crystal; symmetry; case; lab value; method; remark; calculated minimum vertical band gap [eV]
MgTa2O6 (magnesium tantalate); Pmn2_1, #31; -; MgTa2O6 (P42/mnm): optical gap 4.28 eV (at an unstated temperature, from the absorption edge in transmission, on a single crystal); HSE06@PBE; -; 5.116
alpha-cristobalite SiO2; P41212; -; SiO2 (P42/mnm): optical gap 8.75 eV (single crystal, 290 K, optical absorption threshold); GLLB-SC; -; 9.830
(110) zinc-blende copper(I) chloride surface; -; 13.4 Å thick film; bulk CuCl (F-43m): band gap 3.4 eV (direct); DFT (PBE); doubtful: the cells may differ in a second way, such as a distortion that only some of them made, so their differences needn't come from the stated change; 1.043
(010) Cd5SeTe4 surface; R3m, #160; 4.5 Å thick film; bulk Cd5SeTe4 (alloy, F-43m): band gap 1.43 eV (photoluminescence); DFT (LDA); -; 1.862
GeSiN2O; Cc; (010) surface, 5.6 Å film; -; HSE06@PBE; -; 3.449
Si; C2/m; (001) surface, 11.0 Å film, hydrogen-capped; bulk Si (phase not stated): smallest direct gap 3.4 eV (4.2 K, at the Γ point); HSE06@PBE; -; 2.022
(100) γ-triphosphorus pentanitride surface; Imm2, #44; 3.9 Å thick film; -; hybrid DFT (HSE06); -; 0.696
(010) Ge2STe surface; Cm, #8; 6.0 Å thick film; -; HSE06@PBE; -; 1.492
Cu2AlGaO4; P-3m1, #164; -; -; PBE+D3(BJ); -; 1.946
(0001) β-silicon nitride surface; P6_3/m, #176; 5.8 Å thick film; bulk Si3N4 (c (cubic), Fd-3m): band gap 4.8 eV; r2SCAN+D3(BJ); -; 2.842
(001) rutile tin dioxide surface; P4_2/mnm, #136; 8.0 Å thick film; SnO2 (P42/mnm): band gap 3.7 eV (n-type); PBE0@PBE; -; 2.893
carobbiite (potassium fluoride); -; (110) slab, 15.0 Å thick film; bulk KF (rocksalt, Fm-3m): band gap 10.7 eV; r2SCAN+D3(BJ)-ATM; -; 5.514